{"formula": "La2O2Te", "sg": "I4/mmm", "case": "start: r²SCAN", "xc": "G₀W₀@r²SCAN", "min. Eg^dir (G0W0, r2SCAN start) [eV]": 3.93, "offset of the smallest direct gap above the band gap in G0W0 starting from r2SCAN [eV]": 0.60}
{"formula": "Sc2Ge3Br12", "sg": "P-31m", "case": "start: r²SCAN", "xc": "G₀W₀@r²SCAN", "min. Eg^dir (G0W0, r2SCAN start) [eV]": 4.18, "offset of the smallest direct gap above the band gap in G0W0 starting from r2SCAN [eV]": 0.33}
{"formula": "Ba2BiInS5", "sg": "Cmc21", "case": "start: r²SCAN", "xc": "G₀W₀@r²SCAN", "min. Eg^dir (G0W0, r2SCAN start) [eV]": 3.04, "offset of the smallest direct gap above the band gap in G0W0 starting from r2SCAN [eV]": 0.45}
{"formula": "gallium tantalate (GaTaO4)", "sg": "I41md", "case": "start: r²SCAN", "xc": "G₀W₀@r²SCAN", "min. Eg^dir (G0W0, r2SCAN start) [eV]": 4.45, "offset of the smallest direct gap above the band gap in G0W0 starting from r2SCAN [eV]": 0.00}
{"formula": "potassium metagallate (KGaO2)", "sg": "Pbca", "case": "start: r²SCAN", "xc": "G₀W₀@r²SCAN", "min. Eg^dir (G0W0, r2SCAN start) [eV]": 6.02, "offset of the smallest direct gap above the band gap in G0W0 starting from r2SCAN [eV]": 0.04}
{"formula": "ZrZn2K2S5", "sg": "C2/m", "case": "start: r²SCAN", "xc": "G₀W₀@r²SCAN", "min. Eg^dir (G0W0, r2SCAN start) [eV]": 2.14, "offset of the smallest direct gap above the band gap in G0W0 starting from r2SCAN [eV]": 0.02}
{"formula": "brucite (magnesium hydroxide)", "xc": "G₀W₀@r²SCAN", "min. Eg^dir (G0W0, r2SCAN start) [eV]": 8.37, "offset of the smallest direct gap above the band gap in G0W0 starting from r2SCAN [eV]": 0.00}
{"formula": "orthorhombic zinc germanium nitride", "sg": "Pna21", "case": "start: r²SCAN", "xc": "G₀W₀@r²SCAN", "min. Eg^dir (G0W0, r2SCAN start) [eV]": 3.45, "offset of the smallest direct gap above the band gap in G0W0 starting from r2SCAN [eV]": 0.00, "experimental value": "band gap 3.4 eV (direct)"}
{"formula": "Bi2In3OF13", "sg": "P-1", "case": "start: r²SCAN", "xc": "G₀W₀@r²SCAN", "min. Eg^dir (G0W0, r2SCAN start) [eV]": 4.47, "offset of the smallest direct gap above the band gap in G0W0 starting from r2SCAN [eV]": 0.14}
{"formula": "Rb2LiTaO4", "sg": "C2221", "xc": "G₀W₀@r²SCAN", "min. Eg^dir (G0W0, r2SCAN start) [eV]": 6.52, "offset of the smallest direct gap above the band gap in G0W0 starting from r2SCAN [eV]": 0.00}
{"formula": "K9Sb3H5Br", "sg": "P1", "case": "start: r²SCAN", "xc": "G₀W₀@r²SCAN", "min. Eg^dir (G0W0, r2SCAN start) [eV]": 3.59, "offset of the smallest direct gap above the band gap in G0W0 starting from r2SCAN [eV]": 0.00}
{"formula": "zinc orthovanadate (Zn3V2O8)", "sg": "P-1", "xc": "G₀W₀@r²SCAN", "min. Eg^dir (G0W0, r2SCAN start) [eV]": 4.78, "offset of the smallest direct gap above the band gap in G0W0 starting from r2SCAN [eV]": 0.18, "experimental value": "Zn3V2O8 (Cmce): band gap 2.96 eV (powder, UV-vis absorption edge with integrating sphere)"}
{"formula": "SrTl2O2", "sg": "R-3m", "case": "start: r²SCAN", "xc": "G₀W₀@r²SCAN", "min. Eg^dir (G0W0, r2SCAN start) [eV]": 2.64, "offset of the smallest direct gap above the band gap in G0W0 starting from r2SCAN [eV]": 0.00}
{"formula": "Cs10Ge4Te3", "sg": "P-42m", "case": "start: r²SCAN", "xc": "G₀W₀@r²SCAN", "min. Eg^dir (G0W0, r2SCAN start) [eV]": 2.20, "offset of the smallest direct gap above the band gap in G0W0 starting from r2SCAN [eV]": 0.04}
{"formula": "AgAlSn2S4", "sg": "P21/c", "case": "start: r²SCAN", "xc": "G₀W₀@r²SCAN", "min. Eg^dir (G0W0, r2SCAN start) [eV]": 2.86, "offset of the smallest direct gap above the band gap in G0W0 starting from r2SCAN [eV]": 0.15}
{"formula": "Ga2MgTe4", "sg": "I-4", "case": "start: r²SCAN", "xc": "G₀W₀@r²SCAN", "min. Eg^dir (G0W0, r2SCAN start) [eV]": 2.71, "offset of the smallest direct gap above the band gap in G0W0 starting from r2SCAN [eV]": 0.09}
{"formula": "BaLu2Se4", "sg": "Pnma", "case": "start: r²SCAN", "xc": "G₀W₀@r²SCAN", "min. Eg^dir (G0W0, r2SCAN start) [eV]": 2.66, "offset of the smallest direct gap above the band gap in G0W0 starting from r2SCAN [eV]": 0.00}
{"formula": "BaAu2O4", "sg": "I41/a", "case": "start: r²SCAN", "xc": "G₀W₀@r²SCAN", "min. Eg^dir (G0W0, r2SCAN start) [eV]": 3.28, "offset of the smallest direct gap above the band gap in G0W0 starting from r2SCAN [eV]": 0.03}
{"formula": "Zr2InTl3O10", "sg": "P21/m", "case": "start: r²SCAN", "xc": "G₀W₀@r²SCAN", "min. Eg^dir (G0W0, r2SCAN start) [eV]": 1.84, "offset of the smallest direct gap above the band gap in G0W0 starting from r2SCAN [eV]": 0.00}
{"formula": "SbAsTeSe2", "sg": "P21/c", "case": "start: r²SCAN", "xc": "G₀W₀@r²SCAN", "min. Eg^dir (G0W0, r2SCAN start) [eV]": 1.41, "offset of the smallest direct gap above the band gap in G0W0 starting from r2SCAN [eV]": 0.31}
{"formula": "AlNd3LaLiO8", "sg": "Amm2", "xc": "G₀W₀@r²SCAN", "remark": "4f levels left out", "min. Eg^dir (G0W0, r2SCAN start) [eV]": 4.46, "offset of the smallest direct gap above the band gap in G0W0 starting from r2SCAN [eV]": 0.00}
{"formula": "samarium tantalum oxynitride (SmTaON2)", "sg": "Pmn21", "xc": "G₀W₀@r²SCAN", "remark": "4f levels left out", "min. Eg^dir (G0W0, r2SCAN start) [eV]": 2.48, "offset of the smallest direct gap above the band gap in G0W0 starting from r2SCAN [eV]": 0.10}
{"formula": "SnBaAs2", "sg": "C2/c", "case": "start: r²SCAN", "xc": "G₀W₀@r²SCAN", "min. Eg^dir (G0W0, r2SCAN start) [eV]": 1.43, "offset of the smallest direct gap above the band gap in G0W0 starting from r2SCAN [eV]": 0.00}
{"formula": "Ru4SeS7", "sg": "R3", "case": "start: r²SCAN", "xc": "G₀W₀@r²SCAN", "min. Eg^dir (G0W0, r2SCAN start) [eV]": 1.25, "offset of the smallest direct gap above the band gap in G0W0 starting from r2SCAN [eV]": 0.24}